Q: What does PBE give for TlO4I (No. 216) (remark: without LO-TO splitting)?
A: The top zone-centre optical mode is 801 1/cm.

Task: estimate the r²SCAN+rVV10 result for ScInSiS (No. 156) (remark: without LO-TO splitting).
Answer: top zone-centre optical mode 330 1/cm

Task: estimate the SevenNet-0 (machine-learned potential) result for Zr3InN4 (No. 221) (remark: without LO-TO splitting).
Answer: top zone-centre optical mode 389 1/cm

Q: What does PET-MAD-S 1.6+D3(BJ) (machine-learned potential) give for ZnSnO3 (R3m) (-1.2% biaxial strain in the (0001) plane) (remark: without LO-TO splitting)?
A: The top zone-centre optical mode is 601 1/cm.

Q: What does PET-MAD-S 1.6 (machine-learned potential) give for δ′-NbN (P63/mmc) (remark: without LO-TO splitting)?
A: The top zone-centre optical mode is 663 1/cm.

Task: estimate the GFN1-xTB (tight binding) result for SnSi4CGe4 (R3m) (remark: without LO-TO splitting).
Answer: top zone-centre optical mode 498 1/cm

Task: estimate the PBE result for InBAsSb (No. 160) (remark: without LO-TO splitting).
Answer: top zone-centre optical mode 580 1/cm

Task: estimate the PET-OMat-S (machine-learned potential) result for Cu3Mg2CdAs4 (No. 111) (remark: without LO-TO splitting).
Answer: top zone-centre optical mode 256 1/cm

Task: estimate the PBEsol result for Sc6InN7 (No. 12) (remark: without LO-TO splitting).
Answer: top zone-centre optical mode 623 1/cm

Q: What does LDA give for CSi3 (R-3m) (remark: doubtful: differences from other cells or methods may come from unequal k-meshes, smearings or other settings; without LO-TO splitting)?
A: The top zone-centre optical mode is 666 1/cm.

Task: estimate the LDA result for Sc2InAlN4 (No. 10) (biaxial ε∥ = -1.5%, (001) plane) (remark: without LO-TO splitting).
Answer: top zone-centre optical mode 715 1/cm

Task: estimate the r2SCAN result for VW3 (No. 65) (biaxial ε∥ = +1.6%, (010) plane) (remark: without LO-TO splitting).
Answer: top zone-centre optical mode 257 1/cm

Measurements on CuGaO2 (rhombohedral delafossite, R-3m) find a highest zone-centre phonon of 729 cm⁻¹ (Raman spectroscopy).
Q: What does PBEsol give for 2H-CuGaO2 (P63/mmc) (remark: without LO-TO splitting)?
A: The top zone-centre optical mode is 749 1/cm.

In experiments on Ag2O (Pn-3m), the highest zone-centre phonon is 540 cm⁻¹ (powder, 300 K, far-infrared absorption).
Task: estimate the PBE+D3 result for cubic Ag2O (No. 224) (remark: without LO-TO splitting).
Answer: top zone-centre optical mode 516 1/cm

Task: estimate the SevenNet-0 (machine-learned potential) result for Pb2FeTaO6 (No. 123) (remark: not the ground state; without LO-TO splitting).
Answer: top zone-centre optical mode 650 1/cm

Task: estimate the PET-OMat-S (machine-learned potential) result for Au3Ag3In2 (No. 187) (remark: without LO-TO splitting).
Answer: top zone-centre optical mode 147 1/cm

Measurements on InAs (P63mc) find a highest zone-centre phonon of 217.2 cm⁻¹ (nanostructure, 78 K, Raman scattering).
Q: What does LDA give for wurtzite InAs (No. 186) (remark: without LO-TO splitting)?
A: The top zone-centre optical mode is 218 1/cm.

Task: estimate the PET-OMat-S (machine-learned potential) result for KLaZr2Se6 (No. 123) (remark: without LO-TO splitting).
Answer: top zone-centre optical mode 254 1/cm

Q: What does PET-OMat-S (machine-learned potential) give for Hg2MgHfSe4 (No. 164) (remark: without LO-TO splitting)?
A: The top zone-centre optical mode is 265 1/cm.

Task: estimate the MACE-MPA-0 (machine-learned potential) result for AlNbO4 (No. 51) (remark: without LO-TO splitting).
Answer: top zone-centre optical mode 731 1/cm

Task: estimate the PET-OMat-S (machine-learned potential) result for RuFe3Si4 (R3) (remark: without LO-TO splitting).
Answer: top zone-centre optical mode 457 1/cm

Q: What does LDA give for Al2PAs (P3m1) (+2% biaxial strain in the (0001) plane) (remark: without LO-TO splitting)?
A: The top zone-centre optical mode is 455 1/cm.

Q: What does PET-OMat-S (machine-learned potential) give for ZrNb2TiSi4 (No. 25) (remark: without LO-TO splitting)?
A: The top zone-centre optical mode is 386 1/cm.

Task: estimate the SevenNet-l3i5+D3(BJ) (machine-learned potential) result for CdHg2Zn3Te6 (No. 8) (remark: without LO-TO splitting).
Answer: top zone-centre optical mode 179 1/cm

Task: estimate the SevenNet-l3i5 (machine-learned potential) result for Pd2NiGe2Si (No. 115) (remark: without LO-TO splitting).
Answer: top zone-centre optical mode 327 1/cm

Task: estimate the MACE-MPA-0 (machine-learned potential) result for B2 CoFe (Pm-3m) (at 12 GPa) (remark: without LO-TO splitting).
Answer: top zone-centre optical mode 239 1/cm

Experiment gives unstrained NaAlH4 (I41/a) a highest zone-centre phonon of 1762 cm⁻¹ (Raman).
Q: What does PBE give for tetragonal NaAlH4 ((001) plane strained biaxially by -4.5%, remaining dimensions unchanged) (remark: without LO-TO splitting)?
A: The top zone-centre optical mode is 1801 1/cm.

As measured, unstrained Mg (hcp, P63/mmc) has a highest zone-centre phonon of 7.23 THz (290 K, Γ3+ mode, from force-constant fit to measured phonon data).
Q: What does PET-OMAD-S (machine-learned potential) give for hcp Mg (biaxial ε∥ = +1.5%, (10-10) plane) (remark: without LO-TO splitting)?
A: The top zone-centre optical mode is 237 1/cm.

Q: What does MACE-MPA-0 (machine-learned potential) give for Pb3SnTi2O9 (No. 65) (remark: without LO-TO splitting)?
A: The top zone-centre optical mode is 769 1/cm.

In the lab, unstrained GeTe (rhombohedral, R3m) shows a highest zone-centre phonon of 122 cm⁻¹ (A1 mode, Raman).
Q: What does PBEsol give for α-GeTe (R3m) (+2% biaxial strain in the (0001) plane) (remark: without LO-TO splitting)?
A: The top zone-centre optical mode is 107 1/cm.

Q: What does SevenNet-0 (machine-learned potential) give for Mg2ZrTiO6 (No. 123) (remark: without LO-TO splitting)?
A: The top zone-centre optical mode is 916 1/cm.

Task: estimate the revPBE result for LuMg3 (No. 221) (remark: without LO-TO splitting).
Answer: top zone-centre optical mode 217 1/cm